Compound, Symmetry, Case, Theory, Remark, Result, measured
Ag2HgSiSeS3, Cm, -, hybrid DFT (HSE06), -, calculated E_g (direct) 1.59 eV, -
hexagonal Al4SiC4, -, -, DFT (r2SCAN), -, r2SCAN high-frequency relative permittivity 7.11, -
hafnium titanium nitride (HfTi4N4), C2/m, -, r2SCAN+rVV10, -, G 133 GPa; Young's modulus (Y) 336 GPa, -
SbSe2, C2/m, -, hybrid DFT (HSE06), -, calculated E_g (direct) 1.29 eV, -
Ba3Te2O9, P63/mmc, Ta replacing Te, "the study of a defect (r2SCAN, against HSE06's band edges, with one trapped carrier's self-interaction removed)", -, mid-gap defect formation energy in the most favourable chemical-potential limit 0.84 eV; defect formation energy at mid-gap on the lowest-energy site under the most favorable growth conditions 0.84 eV, -
TiTaOs2 intermetallic, Fm-3m, (331) slab, r2SCAN+rVV10, -, surface energy γ 3.08 J/m^2, -
B2 ScMg, Pm-3m, -, DFT (r2SCAN), -, ΔE_f -0.04 eV atom⁻¹, -
NaCl-type yttrium monoselenide, -, -, r2SCAN+rVV10, -, G 37 GPa; Young's modulus (Y) 98 GPa, -
scheelite-type sodium bismuth tungstate, I-4, -, HSE06+D3, -, V/N 12.9 A^3/atom, -
cadmium zinc oxide (CdZn2O3), Cc, -, hybrid DFT (HSE06), -, calculated bandgap energy 1.73 eV, -
tungsten silicide (W3Si4), I4/mmm, (103) slab, r2SCAN+rVV10, -, workfunction 5.04 eV, -
full-Heusler Co2FeAl, -, -, "r2SCAN, from the Fermi surface", -, mean intraband plasma frequency 5.74 eV, -
tin niobium oxide (SnNbO4), C2/c, -, hybrid DFT (HSE06), -, ΔE_f -2.18 eV atom⁻¹, -
cobalt palladium silicide (CoPdSi), Pnma, -, DFT (r2SCAN), -, largest site-resolved magnetic moment 0.76 μB; magnetic polarization J 0.22 T; absolute spin polarisation at the Fermi level 46 %; min(E_non-FM) − E_FM 11 meV per magnetic atom, -
Li2In2SiSe6, Cc, -, hybrid DFT (HSE06), -, calculated E_g (direct) 2.44 eV; calculated E_g (with SOC) 2.39 eV, band gap 2.54 eV (powder)
ScNb2Al4, I4/mmm, (301) surface, DFT (PBEsol), -, surface energy γ 2.01 J/m^2, -
CaAl2Se2S2, Fddd, -, hybrid DFT (HSE06), -, calculated bandgap energy 4.08 eV, -
scandium zinc nitride (Sc3ZnN), R-3c, -, DFT (r2SCAN), -, ΔE_f -1.11 eV atom⁻¹, -
LaGd2Ni9 intermetallic, R-3m, (01-12) slab, DFT (r2SCAN), -, workfunction 3.65 eV, -
orthorhombic perovskite samarium scandate, -, -, "a search for hops corrected in HSE06 (with a learned potential, which alone relaxed some or all structures)", -, HSE06 diffusion barrier for interstitial hydrogen along the most favourable path 0.579 eV, -
manganese cobalt boride (Mn3CoB4), Pm, (012) slab, DFT (r2SCAN), "on the MnB side of (012), O next to Mn, H to B and Mn", r2SCAN activation energy for dissociation of adsorbed H2O 1.01 eV; ΔE‡_diss from H2O(g) (r²SCAN) 0.32 eV; r2SCAN TS energy for H2O dissociation relative to the gas-phase molecule and clean surface 0.32 eV, -
Sc2GeTe4, R-3m, -, r2SCAN+rVV10, -, G 21 GPa; Young's modulus (Y) 53 GPa, -
gadolinium lutetium sulfide (GdLu3S6), P21/m, -, DFT (r2SCAN), -, calculated bandgap energy 1.28 eV, -
Zr4Ti3 intermetallic, P63/m, (12-33) slab, DFT (r2SCAN), -, workfunction 3.42 eV, -
ScAsO3, R3m, -, HSEsol, -, magnetic moment per atom 0.00 Bohr magnetons per atom, -
gamma-calcium sulfate, P6222, (10-10) slab, DFT (r2SCAN), -, depth of the conduction band minimum below the vacuum level in semilocal DFT 1.33 eV; E_vac − E_VBM (semilocal DFT) 7.87 eV, -
BaMgF4, Cmcm, -, r2SCAN+rVV10, -, bulk modulus B_0 64 GPa, "BaMgF4 (orthorhombic, Cmc21): bulk modulus 60.65 GPa (293 K, adiabatic, Hill average of measured single-crystal constants, ultrasonic pulse)"
ZnSiSbP, I212121, -, DD-r2SCANH with spin-orbit coupling, -, DD-r2SCANH minimum direct gap minus fundamental gap 0.00 eV, -
barium scandium oxide (Ba5ScO6), C2/m, -, DFT (r2SCAN), -, mass density 6.10 g/cc; E_compound − E_competing phases 100 meV per atom; cohesive energy E_c 5.41 eV atom⁻¹; DOS at E_F 0.15 per eV per atom, -
titanium copper germanide (TiCuGe), Pnma, (210) slab, DFT (r2SCAN), -, surface energy γ 1.47 J/m^2, -
Pd7Ag6 intermetallic, R-3m, -, DFT (r2SCAN), -, bulk modulus B_0 131 GPa, -
zinc metagermanate, Pnma, -, "HSE06 with spin-orbit coupling where it matters, over all directions", -, CBM effective mass 0.27 m_e, -